Simulation summary

formula; symmetry; case; theory; remark; theoretical band gap Eg [eV]; experiment
Mg2PbAs2; P-3m1; -; HSE06 with spin-orbit coupling; -; 0.48; -
HMoNaO5Zn; #62; -; HSE06; -; 4.62; -
Ba2InLiTe3; #164; -; r2SCAN+rVV10; -; 1.12; -
Ga2MgO4Se2W; #156; -; r2SCAN+rVV10; -; 0.95; -
As2HgO6; #162; -; r2SCANh; -; 2.46; -
KGeNbO5; Pna21; -; HSE06; -; 5.08; -
BrN3Y4; #156; -; r2SCAN+rVV10; -; 0.00; -
Be4MgSSe4; #160; -; r2SCAN+rVV10; -; 3.08; -
RhAl3; Cmcm; -; r2SCAN; -; 0.00; -
PmCu2BS4; P3121; -; HSE06; 4f levels left out; 2.01; -
Ca3FeN3; #176; -; HSE06; -; 0.44; -
Ge3MgSe4; #160; -; r2SCAN+rVV10; -; 0.33; -
CaO2Zr; #194; -; HSE06; -; 1.30; -
CuAu-ordered Ga0.5Al0.5N; -; -; an optimally tuned hybrid with spin-orbit coupling; -; 4.72; -
K2SnSi3O9·H2O; #14; -; HSE06; -; 5.99; -
Be10N2O7; #156; -; DD-RSH-CAM; -; 6.62; -
Cs2SnGe; I-4c2; -; r2SCAN; -; 1.08; -
GaInS3; #9; spin-restricted; r2SCAN; -; 2.54; GaInS3 (P61): band gap = 2.73 eV (imaging spectroscopic ellipsometry)
Sr2CeO4; Pnma; -; r2SCAN; -; 2.01; -
LiIn4P3TeS; Imm2; -; HSE06; -; 1.10; -
Co7Fe; #225; -; r2SCAN; -; 0.00; -
AsGeLaO6; #149; -; HSE06; -; 5.95; -
RbTiO(NO3)3; P21; -; r2SCAN+rVV10; -; 3.04; -
BrMoS; #216; -; HSE06; -; 1.79; -
CdAs2; P41212; -; r2SCAN+rVV10; -; 1.12; CdAs2 (I4122): band gap = 1.0 eV (approximate value, crystalline)
O2Si; #15; -; HSE06; -; 7.74; O2Si (phase not stated): band gap = 9.0 eV (indirect)
(SF3)(BF4); R3; -; optB86b-vdW; -; 5.43; -
Ga4GeO4; #82; -; DD-r2SCANH with spin-orbit coupling; -; 2.17; -
Be2S5Zn3; #119; -; HSE06; -; 3.88; -
Be2C2Mo; #164; -; r2SCAN+rVV10; -; 0.00; -
Cl3Er; #12; -; r2SCAN+rVV10; 4f levels left out; 5.33; -
Gd2O9Si3; #193; -; HSE06; -; 6.27; -